Calculated properties

Crystal; Space group; Theory; Remark; Volume [Å³/atom]; expt.
RbAlSe2; No. 15; r2SCAN; -; 32; -
Pb7S2Se2Te3; No. 2; MACE-MPA-0 (machine-learned potential); -; 32; -
V4CrIr5; P4/mmm; r2SCAN; -; 13; -
In6GaAs3Sb4; No. 8; r2SCAN; -; 31; -
UWN4; P4/mmm; SevenNet-0 (machine-learned potential); -; 11; -
CdHg2Se3; Cc; SevenNet-l3i5+D3(BJ) (machine-learned potential); -; 29; -
Mn4ZnGaC2; No. 187; r2SCAN; doubtful; 11; -
rock-salt NdP; -; r2SCAN; -; 26; volume = 25.18 Å³/atom (diffraction)
Ba4TeSe3; Im-3m; r2SCAN; -; 33; -
Mg2Ni3P; No. 194; r2SCAN; -; 13; -
Cd2Ga8P8SeS; Pm; SevenNet-l3i5+D3(BJ) (machine-learned potential); -; 21; -
Ti5Re3; No. 25; PET-OMAD-S (machine-learned potential); -; 15; -
ordered Ti2Pt2Al0.5In0.5Sb; No. 82; r2SCAN; -; 19; -
BaCdPBr; No. 160; PET-MAD-S 1.6+D3(BJ) (machine-learned potential); -; 30; -
YbBr2; No. 58; SCAN+rVV10; -; 30; volume = 33.46 Å³/atom (diffraction)
ordered Na0.75Li0.25H3Si2O6; No. 1; MACE-MPA-0 (machine-learned potential); -; 11; -
CsTlCdTiO4; No. 82; BEEF-vdW; -; 20; -
PdNi3; No. 12; PBEsol; -; 12; -
ordered Zr0.5Hf0.5Pd; No. 65; HSE06; -; 19; -
NpAsTe; No. 129; PBEsol; -; 24; -
HfPtPd2; No. 123; r2SCAN; -; 16; -
Sc3SiN; No. 127; PET-OMAD-S (machine-learned potential); -; 16; -
TiMnCoSn; No. 216; MACE-MPA-0 (machine-learned potential); -; 14; -
Pb2Cl5F; No. 107; HSE06; -; 35; -
BaMnIrAs2; No. 119; SevenNet-0 (machine-learned potential); not the ground state; 22; -
MgNbFeNi; No. 216; r2SCAN; -; 14; -
BaCdS2; No. 62; PET-OMat-S+D3(BJ) (machine-learned potential); -; 26; volume = 26.38 Å³/atom (diffraction)
SnO; No. 31; SCAN+rVV10; -; 19; SnO (P4/nmm): volume = 17.48 Å³/atom (diffraction)
FrAgSnCl4F2; No. 5; r2SCAN+SOC; -; 29; -
Pt2NiPdAu2Ga2; No. 99; HSE06; -; 15; -
Ba3In2As3P; Cm; SevenNet-0 (machine-learned potential); -; 32; -
Ca2GeP2; Cmc21; r2SCAN; -; 22; -